Simulation summary

When a (010)-oriented monoclinic ordered Ga₀.₆Al₀.₄As surface (Cm, monoclinic) (4.0 Å film) is calculated with HSE06@PBE, the theoretical minimum vertical band gap is 2.509 eV. As measured, Ga0.6Al0.4As (alloy, F-43m) has a band gap of 1.92 eV (film, 296 K, band-edge photoluminescence peak energy, composition by AES).
When a (112̄0)-oriented trigonal ordered AlP₀.₅As₀.₅ surface (P3m1, trigonal) (6.0 Å film) is calculated with HSE06@PBE, the theoretical minimum vertical band gap is 2.147 eV.
When the (010) surface of InAlPAs (Pm) (10.2 Å film) is calculated with PBE0@PBE, the theoretical minimum vertical band gap is 2.565 eV.
We ran HSE06@PBE on a (100)-oriented tetragonal AgLi₃Cl₃Br surface (I4mm, tetragonal) (7.8 Å film) and found that its theoretical minimum vertical band gap is 4.921 eV.
When tetragonal potassium lanthanum titanium oxide (KLaTi₂O₆) (I4̄2m, tetragonal) is calculated with DFT (PBEsol), the theoretical minimum vertical band gap is 1.977 eV.
We ran DFT (PBE) on a (110) slab of tetragonal beryllium tin phosphide (BeSnP₂) (I4̄2d, tetragonal) (9.5 Å film) and found that its theoretical minimum vertical band gap is 0.768 eV.
When a (101̄0) slab of trigonal sodium lithium hydride (NaLi₂H₃) (P3̄m1, trigonal) (7.9 Å film) is calculated with HSE06@PBE, the theoretical minimum vertical band gap is 3.622 eV.
When a (100)-oriented orthorhombic Ag₂GeS₃ surface (Cmc2₁, orthorhombic) (17.5 Å film) is calculated with HSE06@PBE, the theoretical minimum vertical band gap is 1.924 eV. Experimentally, bulk Ag2GeS3 (Cmc21) has a smallest direct gap of 2.13 eV (powder, UV-vis diffuse reflectance).